GGA-PBEsol gives MoWSi$_{4}$ in C2/m (-2% biaxial strain in the (001) plane) a maximum distance from W to its first-shell neighbors of 2.598 Å and a (001) out-of-plane strain of 1.016 %.

GGA-PBEsol gives SnSi$_{7}$ in R3 (at 6 GPa) (remark: without LO-TO splitting) a highest phonon wavenumber at q = 0 (without LO–TO splitting) of 507 1/cm.

MACE-MPA-0 (machine-learned potential) predicts that alpha-HGaO2 in Pnma (+1.5% uniaxial strain along [010]) has a cell volume per atom of 8.6 Å³/atom. As measured, unstrained HGaO2 (Pnma) has a volume of 8.19 Å³/atom (diffraction).

PET-OMAD-S (machine-learned potential) predicts that InCo$_{4}$AuS$_{8}$ in F$\bar{4}$3m (at 4 GPa) has a cell volume per atom of 15.7 Å³/atom.

LDA+U gives Sr3VMnO8 in R3m (+1% biaxial strain in the (0001) plane) a m$_{e}$* of 1.72 m₀.

GGA-PBEsol predicts that matlockite (PbFCl) in P4/nmm (-2% biaxial strain in the (100) plane) has an E$_{strain}$ of 3.976 meV per atom and a mean in-plane stress σ$_{∥}$ (positive = tensile) of -1.648 GPa.

GGA-PBEsol predicts that Pd$_{4}$PtCo$_{4}$Fe$_{3}$ in Pmm2 has a length of lattice vector a of 3.709 Å, a b-axis lattice constant of 3.713 Å, a lattice constant c of 10.97 Å, a D$_{calc}$ of 11.25 g/cm³, an average nearest-neighbor distance ⟨d$_{NN}$⟩ of 2.583 Å and a shortest Pd nearest-neighbour distance of 2.544 Å.

r2SCAN+D3(BJ) predicts that MoSTe in R3m (-2.4% biaxial strain in the (0001) plane, other dimensions held) (remark: without LO-TO splitting) has a highest phonon wavenumber at q = 0 (without LO–TO splitting) of 429 1/cm.

r2SCAN meta-GGA gives YTi$_{3}$N in Pm$\bar{3}$m a calculated bandgap energy of 0.00 eV.

GGA-PBEsol gives PdMnSbBi in P3m1 (+0.75% biaxial strain in the (0001) plane) a magnetic moment of 0.00 μB/atom.

GGA-PBE predicts that ZnBe$_{3}$S$_{2}$Se$_{2}$ in I4/mmm has a cell volume per atom of 15.0 Å³/atom.

PET-OMat-S (machine-learned potential) predicts that NiPt$_{2}$Co$_{2}$Fe$_{5}$ in P4/mmm has a cell volume per atom of 12.5 Å³/atom.

SevenNet-l3i5 (machine-learned potential) predicts that SnCd$_{4}$SiO$_{8}$ in F$\bar{4}$3m has an enthalpy of formation of -1.45 eV/atom.

GGA-PBEsol predicts that SnSi$_{2}$Ge$_{3}$ in I$\bar{4}$m2 (-1.5% biaxial strain in the (001) plane) has a length of lattice vector a of 3.984 Å, a lattice constant c of 17.40 Å, a D$_{calc}$ of 4.723 g/cm³, an average nearest-neighbor distance ⟨d$_{NN}$⟩ of 2.435 Å, a shortest Si nearest-neighbour distance of 2.403 Å and a maximum distance from Si to its first-shell neighbors of 2.416 Å.

SevenNet-0 (machine-learned potential) predicts that Ga$_{4}$PN$_{3}$ in P$\bar{4}$3m has an arithmetic mean of the Voigt and Reuss shear moduli of 41.06 GPa, a Young's modulus (Voigt–Reuss–Hill average) of 106.8 GPa, a C$_{11}$ of 128.3 GPa, a C$_{12}$ of 69.40 GPa, a C$_{44}$ of 51.27 GPa and a Poisson's ratio ν$_{H}$ in the Hill approximation of 0.300.

rigid-ion Morse (force field) gives ZrO$_{2}$ in P4$_{2}$/nmc (+3% shear strain between [001] and [100]) (remark: doubtful: this method may have relaxed the cell to another structure than the given one) an E$_{strain}$ of 3.436 meV per atom and a shear stress of 3.320 GPa.

GGA-PBE predicts that Ru$_{3}$VZr$_{2}$Si$_{3}$ in Amm2 (-2.4% biaxial strain in the (001) plane) has a maximum distance from Ru to its first-shell neighbors of 3.033 Å and a (001) out-of-plane strain of 2.008 %.

GGA-PBE gives Ti3MoS8 in P-6m2 (+0.8% uniaxial strain along [11-20]) (remark: doubtful) a DOS within ~0.4 eV of E$_{F}$ of 0.264 states/eV per atom.

PBE+D3 predicts that SrBiSbO6 in P312 has a cell volume per atom of 16.1 Å³/atom.

vdW-DF-cx predicts that 2H-CuInO2 in P63/mmc (+2.4% shear strain between [11-20] and [0001]) has a wavenumber of the lowest-lying optical phonon at the Brillouin zone centre (negative if imaginary) of 34.85 1/cm.

r2SCAN meta-GGA gives clinoenstatite (MgSiO$_{3}$) in P2$_{1}$/c (+0.8% biaxial strain in the (010) plane) an E$_{strain}$ of 1.035 meV per atom and a mean in-plane stress σ$_{∥}$ (positive = tensile) of 1.965 GPa.

GGA-PBEsol predicts that PbCo$_{4}$Fe$_{2}$Si in R$\bar{3}$m (+1% biaxial strain in the (0001) plane, other dimensions held) has a DOS within ~0.2 eV of E$_{F}$ of 0.678 states/eV per atom, a degree of spin polarisation around E$_{F}$ of -29.23 % and a max. atomic spin moment m$_{s}$ of 2.761 μ_B.

GGA-PBE gives SnHfS$_{4}$ in Cmmm (+2% biaxial strain in the (001) plane) a length of lattice vector a of 8.730 Å, a b-axis lattice constant of 8.886 Å, a lattice constant c of 3.712 Å, a D$_{calc}$ of 4.907 g/cm³, an average nearest-neighbor distance ⟨d$_{NN}$⟩ of 2.521 Å and a shortest Hf nearest-neighbour distance of 2.510 Å.

PW91 gives CsCl-type CoSi a magnetic moment of 0.30 μB/atom.